Benchmark for Zr9Pt11 (I4/m)

Volume: experiment: 18.26 Å³/atom (diffraction) | calculated: DFT (r2SCAN) 18.54 Å³/atom